First-principles data

crystal & space group & measured & method & result \\
\hline
CoSb2O6 & P42/mnm & optical gap 1.82 eV (powder, UV-visible spectroscopy) & B3LYP & calculated direct gap E_g^dir 1.95 eV \\
Ca2N & R-3m & bulk modulus 48.9 GPa (powder, synchrotron XRD in a diamond anvil cell without pressure medium) & r²SCAN, Reuss's bound, as under hydrostatic pressure & compression modulus 34 GPa \\